DFT results

Formula; Space group; Case; Method; Remark; Result; observed
Fe₂IrCo₂NiGa₂; P-4m2, no. 115; -; PBEsol; -; "a-axis length 3.821 Å; c-axis lattice parameter 6.499 Å; volumetric mass density 10.85 g/cm³; mean nearest-neighbour distance 2.484 Å"; -
Ni₆Cu₂SnPb₁₁; Pm, no. 6; -; SOGGA11; doubtful: it includes the strain energy of another functional's geometry; E_form -0.02 eV/atom; -
TaF₃Cl; Pm-3m, no. 221; -; PET-OMat-S (machine-learned potential); -; cell volume per atom 13.7 Å³ per atom; -
CoAg₃Sn₄; P-3m1, no. 164; -; r2SCAN; -; cell volume per atom 21.2 Å³ per atom; -
AuCuIn₂Pb₄; P3m1, no. 156; -; LDA; doubtful; D(E) averaged from about 0.2 eV below to about 0.2 eV above EF 0.426 states/eV per atom; -
CoIn2; Fddd; -0.75% uniaxial strain along [001]; AM05; -; D(E) averaged from about 0.4 eV below to about 0.4 eV above EF 0.944 states/eV per atom; -
CoPd3Sn4; P-3m1; on the lattice of CoCu3Sn4; r2SCAN; -; "D(E) averaged from about 0.2 eV below to about 0.2 eV above EF 0.428 states/eV per atom; Hill shear modulus 49.01 GPa; E_VRH 134.1 GPa; elastic constant C11 200.1 GPa; elastic constant C12 154.0 GPa; elastic constant C13 124.5 GPa"; -
CO2-III; Cmce; -; PBEsol+D3; -; cell volume per atom 13.1 Å³ per atom; CO2 (Pa-3): volume = 14.82 Å³/atom (150 K, diffraction)
MgVN2; P63/mmc; -; PBEsol+DMFT; -; "highest long-lived on-site d-electron moment in the paramagnetic (PM) phase 0.440 μ_B; highest instantaneous on-site magnetic moment of the d electrons 1.682 μ_B; mass enhancement m*/m 1.611"; -
MnPdO4; C2/m; -; HSE06+D3(BJ); -; max. atomic spin moment ms 3.064 μ_B; -
rhombohedral BiAlO₃; -; -1% isotropic strain within the (10-10) plane; GW (G0W0 from HSE06); doubtful: the step to a band edge, which was taken from another method's bands, may not hold here; calculated band gap 4.24 eV; -
In3GaAl3P7; R3m; -2% biaxial strain in the (0001) plane; HSE06; -; "calculated lowest direct band-gap energy E_dir 2.162 eV; strain-induced change in total energy 10.30 meV/atom; average in-plane stress (tensile positive) -3.696 GPa"; -
tristrontium tungstate; C2/m, no. 12; -; HSE06; -; "calculated lowest direct band-gap energy E_dir 4.587 eV; reciprocal of the direction-averaged inverse hole effective mass 2.431 m_0; median optical transition energy E_med 9.591 eV"; -
V₂CoIrSi₂; P-4m2, no. 115; ε_[110] = -1%, uniaxial; r2SCAN; -; "strain-induced change in total energy 1.000 meV/atom; applied uniaxial stress (σ > 0 for tension) -2.206 GPa"; -
Ru5CoPd3Pt; Pmm2; on the lattice of Fe5CoPd3Pt; r2SCAN; -; net spin moment 0.33 μ_B/atom; -
La₂Bi₂O₄I₃Br; I4mm, no. 107; -; r2SCAN+D3(BJ); -; calculated band gap 2.16 eV; -
Au₇Al; Fm-3m, no. 225; -; PET-OMat-S (machine-learned potential); -; lowest optical-branch frequency at the BZ center (negative for an imaginary mode) -26.38 cm⁻¹; -
Ti₂CuAl; Pmmm, no. 47; -; r2SCAN; -; distance from Al to its farthest first-shell neighbor 2.870 Å; -
CrPt; P4/mmm, no. 123; ε_[001] = -1%, uniaxial; PBEsol+DMFT; -; "highest long-lived on-site d-electron moment in the paramagnetic (PM) phase 2.066 μ_B; highest instantaneous on-site magnetic moment of the d electrons 2.839 μ_B"; -
tantalum diarsenide; C2/m, no. 12; ε_[010] = +3%, uniaxial; PET-OMAD-S (machine-learned potential); -; cell volume per atom 18.0 Å³ per atom; -
ilmenite-type zinc metasilicate; -; -1% isotropic strain within the (10-10) plane; r2SCAN; -; cell volume per atom 8.9 Å³ per atom; unstrained ZnSiO3 (C2/c): volume = 11.05 Å³/atom (diffraction)
RhPtAgAl; F-43m, no. 216; P = 15 GPa; PET-MAD-S 1.6 (machine-learned potential); -; cell volume per atom 14.1 Å³ per atom; -
AgCu₃; P4/nmm, no. 129; -; EAM (force field); -; cell volume per atom 13.6 Å³ per atom; -
Hf₅TiRh₈In₂; P2/m, no. 10; -; PBEsol; -; D(E) averaged from about 0.4 eV below to about 0.4 eV above EF 0.732 states/eV per atom; -
YSc4Ir5; P4/mmm; +2.4% biaxial strain in the (001) plane, other dimensions held; r2SCAN; -; calculated band gap 0.00 eV; -
GeSb2Te4; -; sheet, +1% uniaxial strain along a shortest lattice vector; LDA; doubtful; EA 4.98 eV; -
Mo3Co2Ni; P-6m2; on the lattice of Mo3Ru2Ni; WC; -; "D(E) averaged from about 0.2 eV below to about 0.2 eV above EF 1.127 states/eV per atom; spin polarisation in the vicinity of the Fermi level -10.08 %; max. atomic spin moment ms 0.717 μ_B"; -
rock-salt neptunium mononitride; -; -; LDA; -; "elastic constant C12 118.9 GPa; elastic constant C44 56.23 GPa; max. atomic spin moment ms 2.179 μ_B; νH 0.329; longitudinal sound velocity vl (polycrystalline) 4.668 km/s; vt (polycrystal) 2.355 km/s"; ordered moment = 1.4 μB (for Np)
β-trisilicon tetranitride; P6₃/m, no. 176; ε_[0001] = -0.8%, uniaxial; GFN1-xTB (tight binding); -; calculated lowest direct band-gap energy E_dir 5.131 eV; unstrained Si3N4 (c (cubic), Fd-3m): band gap = 4.8 eV
C4H2N4S4; C2/c; at 4.5 GPa; PET-OMat-S+D3(BJ) (machine-learned potential); -; cell volume per atom 11.8 Å³ per atom; C4H2N4S4 (C2/c) at ambient pressure: volume = 15.05 Å³/atom (291 K, diffraction)
Sr2LuO3F; P4/nmm; -; optPBE-vdW; -; electron effective mass m* 0.43 m_0; -
BeCd₃S₄; I-42m, no. 121; -; HSE06; -; "calculated lowest direct band-gap energy E_dir 2.723 eV; reciprocal of the direction-averaged inverse hole effective mass 0.438 m_0"; -